First-principles data

Formula, Symmetry, Case, experimental value, Theory, Remark, Result
monoclinic WCl₄, C2/m, "Te on the Cl site (site 1 of 3), site fraction 1/24", -, r²SCAN, -, net spin moment of the cell 1 μB; largest spin moment on one atom 0.266 μB
Cu4C4N4Se3S, R3m, -, -, GGA-PBEsol, -, hole mass (harmonic mean over directions) 0.504 m_e; energy of mixing from CuCNS and CuCNSe in the R3m structure 0.970 meV/atom
cubic Cs₂GeBr₆, Fm-3m, -, -, GGA-PBEsol, -, volume 34 Å³ per atom
orthorhombic AgCu₉, Pmmm, -, -, GGA-PBEsol, -, density of states within about 0.2 eV of the Fermi level 0.291 states/eV per atom
tetragonal Be₁₂Nb, I4/mmm, "neutral Be monovacancy (14-fold site), Nb-rich case, periodic cell with 52 atoms", -, vdW-DF3-opt2, doubtful: it includes the strain energy of another functional's geometry, formation energy 1.5 eV
rutile VO₂, -, "Si on the O site, 25% Si doping", -, GGA-PBEsol, -, density of states within about 0.4 eV of the Fermi level 0.597 states/eV per atom; spin polarisation near the Fermi level 12.73 %; net spin moment of the cell 1.756 μB; largest spin moment on one atom 0.987 μB
tetragonal SnMoO₄, I4₁md, -, "SnMoO4 (P213): highest zone-centre phonon = 911 cm⁻¹ (nanostructure, Raman)", GGA-PBEsol, not the ground state; without LO-TO splitting, highest zone-center phonon 692 cm⁻¹
rocksalt TaC, Fm-3m, -, -, r²SCAN, -, density of states within about 0.4 eV of the Fermi level 0.297 states/eV per atom
CaLaYAg, P4mm, "(110) surface, 5.1 Å film", -, HSE, -, work function 2.7 eV
cubic V₆IrAl, Pm-3, -, -, GGA-PBEsol, -, density of states within about 0.4 eV of the Fermi level 0.974 states/eV per atom
HfFePtAl, F-43m, "neutral Hf vacancy, 32-atom cell", -, HSE12s, -, density of states within about 0.4 eV of the Fermi level 0.268 states/eV per atom; spin polarisation near the Fermi level 37.62 %; net spin moment of the cell 20.56 μB; largest spin moment on one atom 2.883 μB
monoclinic ZrTi₄Mn, C2/m, "(010) facet, film thickness 8.9 Å", -, GGA-PBEsol, -, work function 4.1 eV